{"formula": "Ba3InSb3", "sg": "Cmce, no. 64", "xc": "r²SCAN+rVV10", "calculated E_gap [eV]": 0.45}
{"formula": "K4Li3Tl2Ga3F18", "sg": "R-3m, no. 166", "xc": "DD-r²SCANH with spin-orbit coupling", "calculated E_gap [eV]": 8.25}
{"formula": "NaBiSiO5", "sg": "Pnma", "xc": "HSE06 hybrid DFT", "calculated E_gap [eV]": 2.03}
{"formula": "Lu15Co16Ni17", "sg": "F-43m, no. 216", "xc": "r2SCAN meta-GGA", "calculated E_gap [eV]": 0.00}
{"formula": "TlCu2O4", "sg": "I41/a, no. 88", "xc": "r²SCAN+U+rVV10", "calculated E_gap [eV]": 0.49}
{"formula": "MgTiGe3O9", "sg": "R-3, no. 148", "xc": "DD-r²SCANH with spin-orbit coupling", "calculated E_gap [eV]": 4.85}
{"formula": "KBiO2", "sg": "C2/c, no. 15", "xc": "HSE06 hybrid DFT", "calculated E_gap [eV]": 2.72}
{"formula": "Bi4O7", "sg": "P-1, no. 2", "xc": "HSE06 hybrid DFT", "calculated E_gap [eV]": 2.40, "measured": "band gap 1.89 eV (optical gap quoted from earlier work)"}
{"formula": "BaY2AcSbTe3", "sg": "P4/mmm, no. 123", "xc": "r²SCAN+rVV10", "calculated E_gap [eV]": 0.00}
{"formula": "Y2MnIrO6", "sg": "P21/c, no. 14", "xc": "HSE06 hybrid DFT", "calculated E_gap [eV]": 2.04}
{"formula": "Li4CdZnIn4Se4S6", "sg": "Pmc21", "xc": "HSE06 hybrid DFT", "calculated E_gap [eV]": 2.08}
{"formula": "La2Bi3Ga3O12", "sg": "P63", "xc": "HSE06 hybrid DFT", "calculated E_gap [eV]": 4.41}